Calculated properties

crystal  space group  case  observed  method  remark  result
(111)-oriented L12 Ag3In surface  -  -  -  r2SCAN  -  surface energy γ 0.7 J m-2
Hf24SnSi15  Imm2  -  -  r2SCAN  -  bulk modulus B 148 GPa
ScZr5N6  C2/m  -  -  r2SCAN  -  calculated E_g 0.0 eV
BaZrN2  P4/nmm, #129  -  -  r2SCAN  -  dS/dΩ of the strongest Raman line with ω > 50 cm⁻¹ 837.1 10⁻⁹ per cm and steradian; total Raman scattering efficiency above 50 cm⁻¹ (excluding LO modes) 2889.6 10⁻⁹ per cm and steradian; fraction of the total integrated Raman intensity in the strongest peak 29 %; ω_max(Γ) without LO-TO splitting 713 cm⁻¹
(112)-oriented LiMgAg3 surface  P4/mmm, #123  -  -  r2SCAN  perhaps lowered by a distortion  surface energy γ 0.9 J m-2
Tl2SbAsO6  R3, #146  -  -  the RPA on parting layers (on PBEsol's orbitals, with r²SCAN+rVV10's spacing and relaxation)  -  ACFDT-RPA exfoliation energy E_exf 8.0 meV/Å²
NdCuS2  P21/c, #14  -  volume = 19.83 Å³/atom (diffraction)  r²SCAN+rVV10  -  cell volume per atom 20 Å^3/atom
K2TeSe3  P21/c  neutral Se vacancy  -  r²SCAN+rVV10  -  change in net magnetic moment per vacancy 0.00 μ_B
(105)-oriented CaCo2Ge2 surface  I4/mmm, #139  -  -  r2SCAN  -  surface energy γ 1.2 J m-2
Cr2SiO4  Fddd  (111) surface  -  r2SCAN  -  ionization potential 4.0 eV
Nb6AuIn  Pm-3, #200  -  -  r2SCAN  -  modulus of rigidity (G) 48 GPa; Young's modulus E 131 GPa
FeAs2O6  P-31m  -  -  HSE06  -  calculated smallest valence-to-conduction band separation at the same k-point 2.40 eV
(001)-oriented NaZnAs surface  P4/nmm, #129  against: CdTe  -  band alignment (HSE06, as a correction to r²SCAN+rVV10)  -  HSE06 conduction band offset relative to CdTe for the most stable surface 2.81 eV; VBO for holes coming from CdTe (HSE06, most stable face) -3.08 eV; minimum band offset relative to CdTe (HSE06) -3.08 eV
HgZn2Se3  Imm2, #44  -  -  G0W0 with spin-orbit coupling  -  calculated E_g 1.4 eV
Li2CaGeO4  I-42m  -  -  HSE06  -  calculated smallest valence-to-conduction band separation at the same k-point 6.29 eV; calculated band-gap energy (incl. SOC) 6.22 eV
Lu3TaO7  C2221  -  -  PBE0  -  ΔH_f -3.5 eV per atom
half-Heusler ScNiSb  -  -  band gap = 0.38 eV (Arrhenius fit of resistivity)  HSE06  -  calculated E_g 0.4 eV
(101)-oriented Sc4CoRu3 surface  I4/mmm, #139  -  -  r2SCAN  -  E_vac − E_F 3.8 eV
η-carbide Ti3NiAl2C  -  interstitial beryllium atom (Be_i)  -  r2SCAN  -  relaxation volume Ω_rel of an interstitial beryllium atom 3.0 Å^3; net cell magnetic moment change ΔM for one added Be atom 0.00 μ_B
LiSbSe2  Pnma, #62  -  -  HSE06  -  calculated E_g 1.9 eV
MgIn2GeN4  Pc, #7  -  -  DD-RSH-CAM with spin-orbit coupling  -  calculated DD-RSH-CAM direct–fundamental gap difference E_g,dir − E_g 0.00 eV
Ca2Ag3Zn  Cm, #8  -  -  revTPSS  -  crystal density 5.92 g/cm³; N(E_F) 0.46 per eV per atom
AgCdGaTe3  Cm  neutral Ag vacancy, Ag-rich  -  r²SCAN+rVV10  -  energy of formation 0.2 eV
Sc4AgAlSi4  P4/m, #83  -  -  r2SCAN  -  ΔH_f -0.7 eV per atom
TiNbSbO6  P-1, #2  -  -  HSE06  -  ΔH_f -2.5 eV per atom
ScGaO3  C2/m  -  -  PBE0  -  ΔH_f -2.9 eV per atom
MgFeIr  P4/nmm, #129  -  -  r2SCAN  -  crystal density 9.99 g/cm³; E_hull (compound itself excluded from the hull) 39 meV atom⁻¹; atomization energy per atom 4.75 eV per atom; N(E_F) 0.36 per eV per atom
SrCaTbBiO6  P-1, #2  -  -  r²SCAN+rVV10  -  crystal density 6.86 g/cm³; E_hull (compound itself excluded from the hull) 5 meV atom⁻¹
Co3Sn7  Im-3m, #229  -  -  r2SCAN  -  crystal density 8.68 g/cm³; E_hull (compound itself excluded from the hull) 126 meV atom⁻¹; atomization energy per atom 3.54 eV per atom; N(E_F) 0.32 per eV per atom
Ruddlesden-Popper Ca2MnO4  I41/acd, #142  -  Ca2MnO4 (K2NiF4 type, I4/mmm): density = 4.067 g/cm³ (powder, 298 K, from measured lattice constants, X-ray density)  r2SCAN  -  crystal density 4.12 g/cm³; E_hull (compound itself excluded from the hull) -14 meV atom⁻¹; atomization energy per atom 5.50 eV per atom
Ca8BiMo15O32  C2/m, #12  -  -  r²SCAN+U  -  crystal density 5.61 g/cm³
CaTi3N4  Pm-3m  -  -  r²SCAN+rVV10  -  cell volume per atom 10 Å^3/atom